Computed values

TiAl2Ru3 [P4/mmm] by PBEsol -> volume per atom 14 A^3/atom
fluorite-type niobium dihydride by PET-OMat-S (machine-learned potential) -> volume per atom 8 A^3/atom [lab value: volume 7.92 Å³/atom (diffraction)]
hcp elemental cadmium, +0.75% biaxial strain in the (10-10) plane by RPBE+D3 -> volume per atom 24 A^3/atom [lab value: unstrained Cd (P63/mmc): volume 21.59 Å³/atom (diffraction)]
TaTi2C2N [P-3m1] by PBEsol -> volume per atom 10 A^3/atom
columbium, -2% uniaxial strain along [110] by GFN1-xTB (tight binding) -> volume per atom 19 A^3/atom [lab value: unstrained Nb (Im-3m): volume 18.56 Å³/atom (diffraction)]
In2GaN3 [Immm] by PBEsol -> volume per atom 12 A^3/atom
hexagonal lanthanum sesquioxide by PBE -> volume per atom 17 A^3/atom [lab value: La2O3 (Ia-3): volume 18.62 Å³/atom (diffraction)]
beta-cristobalite silicon(IV) oxide [I-42d], -3% biaxial strain in the (110) plane by PBEsol -> volume per atom 14 A^3/atom [lab value: unstrained SiO2 (P3221): volume 12.57 Å³/atom (diffraction)]
InAlN2 [R-3m] by PBEsol -> volume per atom 10 A^3/atom
half-Heusler HfNiSi, at 4 GPa by PBEsol -> volume per atom 15 A^3/atom
β-mercury(II) sulfide [F-43m] by PET-OMAD-S (machine-learned potential) -> volume per atom 25 A^3/atom [lab value: volume 25.05 Å³/atom (diffraction)]
InB3N4 [P-43m] by r2SCAN -> volume per atom 8 A^3/atom
CrB-type niobium monoboride [Cmcm] by PBEsol -> volume per atom 11 A^3/atom [lab value: volume 11.39 Å³/atom (diffraction)]
NbSe [Pm-3m] by MS2 -> volume per atom 21 A^3/atom
marcasite FeS2 [Pnnm] by PET-OMat-S (machine-learned potential) -> volume per atom 14 A^3/atom [lab value: volume 13.61 Å³/atom (diffraction)]
NaCl-type calcium monoselenide by PBEsol -> volume per atom 25 A^3/atom
half-Heusler lithium zinc arsenide [F-43m], -2% biaxial strain in the (001) plane by TPSS -> volume per atom 17 A^3/atom
rock-salt tantalum(IV) carbide, at 15 GPa by PET-OMAD-S (machine-learned potential) -> volume per atom 10 A^3/atom [lab value: TaC (Fm-3m) at ambient pressure: volume 11.04 Å³/atom (diffraction)]
hcp Re [P63/mmc], -2.4% biaxial strain in the (0001) plane by EAM (force field) -> volume per atom 14 A^3/atom [lab value: unstrained Re (P63/mmc): volume 14.71 Å³/atom (diffraction)]
In3AlN4 [R-3m] by PET-OMat-S (machine-learned potential) -> volume per atom 12 A^3/atom
Ga3P2As [I-4m2] by PET-MAD-S 1.6 (machine-learned potential) -> volume per atom 21 A^3/atom
HfPtSi [F-43m] by AM05+SOC -> volume per atom 18 A^3/atom [lab value: HfPtSi (Pnma): volume 15.91 Å³/atom (diffraction)]
La3ScN [Pm-3m] by r2SCAN -> volume per atom 28 A^3/atom
W2IrPt [Pmm2] by SevenNet-l3i5 (machine-learned potential) -> volume per atom 15 A^3/atom
L12 YPt3 [Pm-3m], -1% biaxial strain in the (001) plane by PET-OMAD-S (machine-learned potential) -> volume per atom 17 A^3/atom [lab value: unstrained YPt3 (Pm-3m): volume 16.84 Å³/atom (diffraction)]
WTaAl2 [P4/mmm] by PBE -> volume per atom 16 A^3/atom
CsZnPS4 [I-4] by PBEsol -> volume per atom 29 A^3/atom
SiSn [P-6m2] by TPSS -> volume per atom 28 A^3/atom
TaWNb2 [Fm-3m] by r2SCAN -> volume per atom 17 A^3/atom
rock-salt strontium monoselenide by PBE -> volume per atom 31 A^3/atom [lab value: volume 30.23 Å³/atom (diffraction)]
zinc-blende boron monoarsenide, at 8 GPa by PBE -> volume per atom 13 A^3/atom [lab value: BAs (F-43m) at ambient pressure: volume 13.63 Å³/atom (diffraction)]
In2PAs [P-4m2] by LDA -> volume per atom 26 A^3/atom